Comparing methods with experiment: volume

MgCu2-type YbPt2
- calculated, r²SCAN: 18.41 Å³/atom
- calculated, r²SCAN-L: 18.53 Å³/atom
- calculated, PBEsol: 17.72 Å³/atom
- calculated, r²SCAN+D4: 18.25 Å³/atom
- calculated, PET-OMat-S (machine-learned potential): 18.48 Å³/atom
- experiment: 17.90 Å³/atom (diffraction)
- experiment: 16.75 Å³/atom (diffraction)

Ba3MnNb2O9 (P-3m1)
- calculated, PBE: 14.27 Å³/atom
- calculated, PBE+U: 14.54 Å³/atom
- calculated, r²SCAN: 14.02 Å³/atom
- calculated, r²SCAN+U: 14.07 Å³/atom
- experiment: 13.93 Å³/atom (diffraction)

C3BiH9 (P-1)
- calculated, r²SCAN+rVV10: 10.37 Å³/atom
- experiment: 11.32 Å³/atom (150 K, diffraction)

BaZnGaF7 (P21/c)
- calculated, r²SCAN: 13.1 Å³/atom
- calculated, r²SCAN0: 12.92 Å³/atom
- experiment: 13.11 Å³/atom (295 K, diffraction)

C2H5NaO6P2Zn (P21/c)
- calculated, r²SCAN+rVV10: 10.5 Å³/atom
- experiment: 10.84 Å³/atom (293 K, diffraction)

C3H5KN4O3S (P21/c)
- calculated, r²SCAN+rVV10: 10.93 Å³/atom
- experiment: 11.60 Å³/atom (294 K, diffraction)

Tl4Mo5O17 (P-1)
- calculated, r²SCAN: 16.42 Å³/atom
- experiment: 16.20 Å³/atom (diffraction)

C4H8N2O5 (P21/c)
- calculated, r²SCAN+rVV10: 8.44 Å³/atom
- experiment: 9.01 Å³/atom (100 K, diffraction)
- experiment: 9.08 Å³/atom (170 K, diffraction)
- experiment: 9.16 Å³/atom (210 K, diffraction)